Calculated properties

formula	symmetry	system	method	remark	result	observed
Co3Ni3Sn4TeS3	Cm	-1.6% [010] uniaxial strain	GGA-PBEsol	-	computed band-gap energy 0.0 eV	-
Au2Ge2Te5	P-3m1	-	r²SCAN	doubtful: it includes the strain energy of another functional's geometry	E_f 0.0 eV per atom	-
PbHfO3	I4/m	-	rSCAN	-	computed smallest direct gap 2.735 eV	PbHfO3 (perovskite, Pbam): band gap 3.4 eV (optical measurement)
Al3V3N8	P-6	-	GGA-PBE	doubtful	density of states within about 0.4 eV of the Fermi energy 0.163 states/eV per atom	-
CdHgSSe	R3m	+0.8% [0001] uniaxial strain	PET-OMAD-S (machine-learned potential)	-	atomic volume 27 Å³/atom	-
Cu4Zn4AsP3	P-43m	+3% biaxial strain in the (001) plane, other dimensions held	PET-OMAD-S (machine-learned potential)	-	energy difference ΔE with respect to the unstrained lattice 13.05 meV/atom; half-trace of the in-plane stress tensor (compression negative) 2.561 GPa	-
TaWS4	P-6m2	-	PBE+D3(BJ)	-	E_f -1.1 eV per atom	-
PtNi5	P2/m	-	GGA-PBE	-	atomic volume 12 Å³/atom	-
RuAl2	I4/mmm	-1.5% [100] uniaxial strain	GGA-PBEsol	-	atomic volume 14 Å³/atom	-
A15 Cr3Pt	Pm-3n	initial structure: P42/mmc	GGA-PBEsol	-	E_f 0.0 eV per atom	-
P-AuBr	-	-	r²SCAN+D3(BJ)	-	atomic volume 27 Å³/atom	volume 28.02 Å³/atom (diffraction)
ZrTiSe4	P2/c	-	PET-OMat-S (machine-learned potential)	without LO-TO splitting	highest-frequency Γ mode without LO–TO splitting 273 cm-1	-
GeSi3C3Sn	P3m1	under biaxial strain of -1% in the (0001) plane	GFN1-xTB (tight binding)	-	density of states within about 0.4 eV of the Fermi energy 0.111 states/eV per atom; energy difference ΔE with respect to the unstrained lattice 3.010 meV/atom; half-trace of the in-plane stress tensor (compression negative) -3.348 GPa	-
Ba2BiTaO6	P4/mmm	-	r²SCAN	doubtful: it includes the strain energy of another functional's geometry	E_f -2.6 eV per atom	-
MnCo4Ni3	P-4m2	-	MEAM (force field)	-	elastic stiffness coefficient c44 94.18 GPa	-
Co2PtPd	Pmmm	-	GGA-PBE	-	density of states within about 0.2 eV of the Fermi energy 1.198 states/eV per atom; average vF 2.901 10⁵ m/s; spin polarization P close to the Fermi level -70.68 %; largest single-site spin moment (m_max) 1.907 μ_B	-
Pd	Fm-3m	+1% biaxial strain in the (001) plane	PET-OMAD-S (machine-learned potential)	-	energy difference ΔE with respect to the unstrained lattice 0.607 meV/atom; half-trace of the in-plane stress tensor (compression negative) 0.698 GPa	-
BaSc2Zr	P-6m2	-	PET-OMat-S (machine-learned potential)	-	E_f 0.3 eV per atom	-
Sn2Ge2SSe3	-	sheet	rev-vdW-DF2	doubtful	CBM depth below vacuum 3.4 eV	-
NbWO4	P-6m2	under biaxial strain of +1.5% in the (0001) plane	PBE+D3(BJ)	-	cell parameter a 2.935 Å; unit cell dimension c 9.794 Å; theoretical density 7.745 g/cm^3; mean nearest-neighbour distance 2.072 Å; shortest W–X distance (X in the first shell) 2.076 Å; longest W bond length in the first coordination shell 2.076 Å	-
TaSn2Se6	P-3m1	-	PBE+D3(BJ)	-	density of states within about 0.2 eV of the Fermi energy 0.267 states/eV per atom	-
Sn4C3Ge	R3m	-	rev-vdW-DF2	-	E_f 0.7 eV per atom	-
SnWS4	Cm	-	optB88-vdW	-	atomic volume 22 Å³/atom	-
CaCo4O8	R-3m	uniaxially strained by +2% along [0001], zero transverse strain	GGA-PBEsol	doubtful	density of states within about 0.4 eV of the Fermi energy 0.567 states/eV per atom	-
CuAu-ordered In0.5Ga0.5Sb	P-4m2	-	LDA	without LO-TO splitting	highest-frequency Γ mode without LO–TO splitting 209 cm-1	-
rutile NiF2	P4_2/mnm	-	r²SCAN	-	E_f -2.3 eV per atom	formation enthalpy -667 kJ/mol, or -2.3 eV/atom (298 K)
LiNbO3	P4mm	+1.12% [001]/[110] shear strain	GGA-PBEsol	without LO-TO splitting	highest-frequency Γ mode without LO–TO splitting 747 cm-1	unstrained LiNbO3 (R-3): highest zone-centre phonon 738 cm⁻¹ (powder, Raman scattering)
ordered MoSe0.5S1.5	-	freestanding sheet, uniaxial strain εxx = +1.6%, x ∥ shortest lattice vector	GGA-PBEsol	-	transverse in-plane strain ε_trans -0.374 %	-
PtNi5Al2	R-3m	-	EAM (force field)	-	incompressibility 142 GPa	-
TiNbMoSi6	P2	under biaxial strain of +1.2% in the (001) plane	PET-OMAD-S (machine-learned potential)	-	atomic volume 14 Å³/atom	-
HfW2TiO8	Pmmm	-0.8% biaxial strain in the (010) plane	PET-OMat-S (machine-learned potential)	doubtful: it relaxed to a cell whose proportions differ from the given one's by over 8%	energy difference ΔE with respect to the unstrained lattice 2.641 meV/atom; half-trace of the in-plane stress tensor (compression negative) -4.561 GPa	-
Ho6Co2In	Immm	-	GGA-PBE	-	E_f -0.3 eV per atom	-